With r2SCAN, we obtain for VSiO₄ [Cmcm, no. 63] a formation energy of -2.71 eV per atom.

With PBEsol, we obtain for perovskite LiNiH₃ a formation energy of -0.32 eV per atom.

With r²SCAN+U, we obtain for Pb2TiVO6 [Pmm2] a formation energy of -2.31 eV per atom.

With r2SCAN, we obtain for LiAlSi₇As₂ [P6₃mc, no. 186] a formation energy of -0.19 eV per atom.

Calculations on CuV₃O₈ [P1̄, no. 2] with PBEsol yield a formation energy of -2.08 eV per atom.

With HSE06, we obtain for K₈Bi₃Ta₅O₂₄ [C2/m, no. 12] a formation energy of -2.10 eV per atom.

Calculations on RbBiSb [C2/m, no. 12] with r2SCAN yield a formation energy of -0.35 eV per atom.

With r2SCAN, we obtain for Pt₁₂Ga₃Sb [P4/mmm, no. 123] a formation energy of -0.40 eV per atom.

With r²SCAN+U, we obtain for PbV₄O₉ [P4/n, no. 85] a formation energy of -2.31 eV per atom.

Calculations on CuZn₂Sb₂O₈ [C2/m, no. 12] with r2SCAN yield a formation energy of -1.39 eV per atom.

With PBEsol, we obtain for Zr₅ReOs₄ [R3̄m, no. 166] a formation energy of -0.48 eV per atom.

Calculations on InGe₂Te₄ [R3̄m, no. 166] with rVV10 yield a formation energy of -0.14 eV per atom.

Experimentally, SiC (3C, F-43m) has a formation enthalpy of -66.9 kJ/mol (300 K). Calculations on 8H-SiC with r2SCAN yield a formation energy of -0.30 eV per atom.

With r²SCAN+rVV10, we obtain for Sc₃Sb₂Te [P6₃/mmc, no. 194] a formation energy of -1.24 eV per atom.

With r²SCAN+U, we obtain for NiW₂O₆ [P4₂/mnm, no. 136] a formation energy of -1.96 eV per atom.

With PBEsol, we obtain for Ni₂Ir₂Pt [I4/mmm, no. 139] a formation energy of -0.03 eV per atom.

Calculations on Lu₄ScRu₃ [P4/mmm, no. 123] with r2SCAN yield a formation energy of -0.38 eV per atom.

Calculations on LuB3O6 [P63/mmc] with HSE06 yield a formation energy of -2.80 eV per atom.

Experiment gives GaSe (P-6m2) a formation enthalpy of -159 kJ/mol, or -0.824 eV/atom (298 K). Calculations on GaSe [P-6m2] with vdW-DF3-opt2 yield a formation energy of -0.56 eV per atom.

With r2SCAN, we obtain for MgIr₃O₈ [Cmmm, no. 65] a formation energy of -1.26 eV per atom.

With r2SCAN, we obtain for Ga₂SiO₅ [P1̄, no. 2] a formation energy of -2.41 eV per atom.

Calculations on LiLuMg18Se16S4 [P4/m] with r²SCAN+rVV10 yield a formation energy of -1.55 eV per atom.

With r2SCAN, we obtain for AlGeAs [P3m1, no. 156] a formation energy of -0.36 eV per atom.

With r2SCAN, we obtain for NaLiCaMgP₂ [P3m1, no. 156] a formation energy of -0.92 eV per atom.